{"compound": "hexagonal iron tetraboride", "space_group": "P6₃/mmc", "system": "(10-10) slab, 9.9 Å film", "method": "DFT-r2SCAN", "surface energy [J m⁻²]": 2.3}
{"compound": "rhombohedral AgPt₂Sc₄Zn", "space_group": "R-3m", "system": "(11-20) slab, 7.0 Å film", "method": "AM05", "remark": "doubtful: it includes the strain energy of another functional's geometry", "surface energy [J m⁻²]": 1.4}
{"compound": "Mg4Pd5Cu", "space_group": "P4/mmm", "system": "Ag substituting for Pd (next to 4 Cu, 4 Mg and 6 Pd), 1 in 20", "method": "PET-OMAD-S (machine-learned potential)", "substitution energy E_sub [eV]": 0.7}
{"compound": "orthorhombic BiIn₃Te₄", "space_group": "Pmmn", "system": "lead at the indium position (site 2 of 2), 1 in 12", "method": "DFT-PBEsol", "unit cell dimension a [angstrom]": 6.264, "b-axis lattice constant [angstrom]": 12.55, "unit-cell parameter c [angstrom]": 6.262, "⟨d⟩ from the doped site to its 6 NNs [angstrom]": 3.179, "volume change per atom [%]": 0.872}
{"compound": "rhombohedral germanium monophosphide", "space_group": "R-3m", "system": "2D sheet, 1 layer", "method": "DFT-r2SCAN", "calculated minimum direct energy gap [eV]": 2.426, "measured": "bulk GeP (C2/m): band gap = 0.9 eV"}
{"compound": "monoclinic HfPt₄S₄Se₆", "space_group": "C2/m", "system": "neutral vacancy on the selenium sublattice (site 3 of 3), 30-atom cell, from the pure elements", "method": "PET-OMAD-S+D3(BJ) (machine-learned potential)", "E_f [eV]": 2.1}
{"compound": "triclinic Se₄SnZr", "space_group": "P-1", "method": "HSE06+D3(BJ)", "mean atomic volume [Å3/atom]": 25}
{"compound": "hexagonal Mo₃Se₆Te₂W", "space_group": "P-6m2", "system": "neutral tungsten antisite on the molybdenum site (site 1 of 2), 36-atom cell", "method": "DFT-HSE06", "calculated largest eigenvalue gap in the neighborhood of the Fermi level [eV]": 0.972, "calculated ε(lowest unoccupied) − ε(highest occupied) [eV]": 0.972}
{"compound": "β-silver tetraiodomercurate(II)", "system": "neutral mercury antisite on the silver site (site 1 of 2), 35-atom cell, from the pure elements", "method": "DFT-HSE06", "remark": "doubtful: it includes the strain energy of another functional's geometry", "E_f [eV]": 1.1}
{"compound": "rhombohedral Al₄CoRhRu₂", "space_group": "R3m", "system": "copper at the ruthenium position (8-fold site), 1 in 8", "method": "DFT-PBEsol", "density of electronic states g(E) within roughly 0.4 eV on either side of the Fermi level [states/eV per atom]": 0.413, "near-E_F spin polarization [%]": -2.37, "maximum local spin moment [Bohr magnetons]": 0.234}
{"compound": "trigonal CoPt", "space_group": "P-3m1", "system": "(10-10) slab, 4.6 Å film", "method": "DFT-HSE06", "calculated band gap [eV]": 0.0, "measured": "bulk CoPt (phase not stated): band gap = 0 eV (metallic, no gap)"}
{"compound": "Mo2SSe2Te", "space_group": "Cm", "system": "sheet, 2 layers", "method": "r2SCAN+D3(BJ)", "electron band mass [m_e]": 0.57}
{"compound": "Zn3AlGa4", "space_group": "R-3m", "method": "r2SCAN+D3(BJ)", "density of electronic states g(E) within roughly 0.4 eV on either side of the Fermi level [states/eV per atom]": 0.319}
{"compound": "Ni4AgIn", "space_group": "F-43m", "system": "Au substituting for Ni, 1 in 16", "method": "optB88-vdW", "remark": "not the ground state; doubtful: it includes the strain energy of another functional's geometry", "substitution energy E_sub [eV]": 0.3}
{"compound": "orthorhombic disodium peroxide", "space_group": "Immm", "system": "(0 1 0) slab, 12.1 Å film", "method": "MGGAC", "E_vac − E_VBM [eV]": 4.1}
{"compound": "monoclinic La₅NO₂S₃Se", "space_group": "Cm", "method": "DFT-PBEsol", "electron band mass [m_e]": 1.09}